{"formula": "(10-11)-oriented SiSF₈ surface", "sg": "R3", "xc": "r²SCAN+rVV10", "surface energy per unit area [J/m²]": 0.18}
{"formula": "K₂Mg₃Te₄", "sg": "C222", "xc": "r²SCAN+rVV10", "magnetic moment per atom [μB per atom]": 0.00}
{"formula": "AlSi₂P", "sg": "R3m", "xc": "HSE06", "hole Fermi surface complexity factor (HSE06)": 1.9, "HSE06 hole effective mass along the lightest direction [m₀]": 0.48, "mh* in the heaviest direction (HSE06) [m₀]": 3.59, "min[E_VB1(k) − E_VB2(k)] for the top two valence bands near the VBM (HSE06) [eV]": 0.03, "assured hole Fermi surface complexity factor (HSE06)": 1.9, "assured hole density-of-states effective mass (HSE06) [m₀]": 1.04}
{"formula": "Bi2WO6", "sg": "Pbcn", "xc": "r²SCAN", "heat of formation [eV atom⁻¹]": -1.80, "experimental value": "Bi2WO6 (Pca21): formation enthalpy = -1441 kJ/mol (oxide-melt solution calorimetry)"}